* Sn3FeLa [I4mm]: hybrid DFT (HSE06) theoretical Eg 0.0 eV
* ZrV2Ga4 [I4/mmm], (101) surface, 12.0 Å film: hybrid DFT (HSE06) theoretical Eg 0.0 eV
* Hf6CoPd2 [Amm2], (010) surface, 13.7 Å film: HSEsol theoretical Eg 0.0 eV
* LaZn2In, (001) film, about 8 Å thick (on the ordered crystal's own axes), with Sn for the outermost In: BEEF-vdW theoretical Eg 0.0 eV
* ZnKP [P6_3/mmc], (11-20) surface plane, 6.1 Å film: DFT-LDA theoretical Eg 1.0 eV
* Zn5Rh2La [Immm]: hybrid DFT (HSE06) theoretical Eg 0.0 eV
* InMg5 [Amm2]: HSE03 theoretical Eg 0.0 eV
* Zn3BeSe4 [R3m]: hybrid DFT (HSE06) theoretical Eg 2.8 eV
* MoW4Ta2 [Cm], (010) surface plane, 11.2 Å film: r²SCAN+SOC theoretical Eg 0.0 eV
* GaIn4P2As3 [C2], (100) surface plane, 18.7 Å film: hybrid DFT (HSE06) theoretical Eg 1.4 eV
* AgMg2BaSi [I4mm], (100) surface plane, 6.8 Å film: r²SCAN+SOC theoretical Eg 0.0 eV
* Pt2Pd2Ni5 [C2/m], (100) surface, 10.4 Å film: PBEsol+DMFT theoretical Eg 0.0 eV
* arsenopyrite-type FeAsSe, (010) surface plane, 14.5 Å film: WC theoretical Eg 0.0 eV [expt.: bulk FeAsSe (P21/c): band gap = 0.6 eV (Arrhenius slope of resistivity)]
* ZrScP2 [P4/mmm]: OFR2 theoretical Eg 0.0 eV
* Mg2Pd5Al [Pbam], (100) surface, 5.4 Å film: DFT (r2SCAN) theoretical Eg 0.0 eV
* CoY3 [Pnma], (100) surface plane, 6.9 Å film: DFT (r2SCAN) theoretical Eg 0.0 eV [expt.: bulk CoY3 (Pnma): band gap = 0 eV (a metal, no gap)]
* PtRbCsC2 [P3m1], (11-20) surface plane, 11.0 Å film: HSE12 theoretical Eg 1.5 eV
* Ca2RhGeSn [C2/m]: HSEsol theoretical Eg 0.0 eV
* Cr2TeO6 [P4_2/mnm], (001) surface plane, 13.7 Å film: hybrid DFT (HSE06) (remark: doubtful: the cell's symmetry or starting geometry may have kept it from a lower structure) theoretical Eg 2.6 eV
* CrHf2N3 [Immm]: hybrid DFT (HSE06) theoretical Eg 0.0 eV
* Pt2AgSe3 [P-3m1]: DFT (PBEsol) theoretical Eg 0.0 eV
* HfV8MoW2 [P3m1]: revTPSS theoretical Eg 0.0 eV
* Ni2CoV3 [P4/mmm], (110) surface plane, 8.9 Å film: DFT (PBEsol) theoretical Eg 0.0 eV
* SnZrSe4 [Pmn2_1]: rVV10 theoretical Eg 0.0 eV